Calculated properties

## Li4SrSe2I2 (P4/mmm), +2% uniaxial strain along [110], other dimensions held
GGA-PBEsol results
calculated smallest direct gap: 2.059 eV

## Hf2Zr3O10 (No. 139)
GGA-PBE results
calculated smallest direct gap: 3.681 eV

## hexagonal Li3Sb (P63/mmc), on the lattice of Li3Bi
GW (G0W0@PBE) results
calculated smallest direct gap: 2.442 eV
experiment: Li3Sb (Fm-3m): smallest direct gap 3.1 eV (film, optical)

## SrPbO3 (No. 140), in the BaPbO3 lattice
WC results
remark: doubtful: the gap is so narrow that the bands may be crossed or inverted
calculated smallest direct gap: 0.098 eV
experiment: unstrained SrPbO3 (Pnma): band gap 1.76 eV (optical)

## Cd8SSeTe6 (No. 25), (100) in-plane biaxial strain of -1%
GGA-PBE results
calculated smallest direct gap: 0.541 eV

## SnSi3 (No. 115)
r²SCAN results
calculated smallest direct gap: 0.679 eV

## GaAl2As3 (No. 156), (0001) in-plane biaxial strain of +2.4%
r²SCAN results
calculated smallest direct gap: 1.082 eV

## TiC (No. 186), in the SnC lattice
HSE06+SOC results
calculated smallest direct gap: 1.894 eV